Computed values

KV(SO4)2 (C2/m) was studied in DFT (r2SCAN), where its energy of formation equals -1.9 eV/atom.
Within DFT (r2SCAN), Li4Ir3SnC (P3m1) is found to have a theoretical band gap of 0.0 eV.
monoclinic Ra2SrMoO6 (C2/m) was studied in DFT-PBEsol, where its net moment equals 0.0 μB/atom.
Within r2SCAN+rVV10, orthorhombic digallium triselenide (Imm2) is found to have a volume of 25 Å³/atom. In experiments on Ga2Se3 (Cc), the volume is 24.56 Å³/atom (diffraction).
Within G0W0@HSE06, monoclinic Ni5O6 (C2/m) is found to have a least direct gap within one spin by G0W0 from HSE06 of 2.26 eV, a splitting of the conduction edge between the spins by G0W0 from HSE06 of 0.20 eV, a band gap by G0W0 from HSE06 of 1.82 eV and a splitting of the valence edge between the spins by G0W0 from HSE06 of 0.13 eV.
monoclinic CaSeO4·2H2O (C2/c) was studied in r2SCAN+rVV10, where its volume equals 11 Å³/atom.
USi2B2 (I4/mmm) was studied in DFT (r2SCAN), where its largest atomic moment equals 2.21 μB, its magnetisation equals 0.50 T, its size of the spin polarisation at Fermi level equals 45 % and its lead of parallel spins over the best other order equals 63 meV per magnetic atom.
Within r2SCAN linear response, mean field, KMnAs (P4/nmm) (transition: Néel) is found to have a mean-field Néel temperature by linear response of 1054 K.